Calculated properties

Calculations on CoP3W2 (space group No. 12) with r²SCAN yield a net magnetic moment of 0.0 μB/atom.
Calculations on Si4Ti2Y (space group No. 71) with r²SCAN yield a states at the Fermi level of 0.47 per eV per atom.
With r2SCAN+rVV10, we obtain for C12H12Cl4N2Pt (space group No. 2) a volume of 11 Å³/atom. In experiments on C12H12Cl4N2Pt (P-1), the volume is 11.68 Å³/atom (173 K, diffraction).
Calculations on Ag5Br8Cu (space group No. 82) with HSE06 yield a sizes of the largest moments within atomic spheres (Cu) of 0.58 μB and a sizes of the largest moments within atomic spheres (Br) of 0.11 μB.
With r²SCAN, we obtain for Fe2RuIr9 (space group P4/mmm) a sizes of spin moments (with spin-orbit coupling, Fe) of 3.25 μB.
With r²SCAN, we obtain for Cu9Ti2O6(B2O5)2(BO3)2 (space group P-1) a bulk modulus of 70 GPa.
Calculations on RbNp(SO4)2 (space group P21/c) with r2SCAN shifted to the HSE06 gap yield an onset of direct absorption at 1 per μm of 4.25 eV, a calculated onset above band gap of 0.17 eV, an onset of direct absorption at 10 per μm of 6.15 eV, a direct absorption at 589 nm of 0.00 per μm and an efficiency of an ideal solar cell 0.5 μm thick by direct absorption of 0.0 %.
Calculations on Ca2Ni4RhSb3 (space group No. 115) with r²SCAN yield a calculated band gap with spin-orbit coupling of 0.00 eV.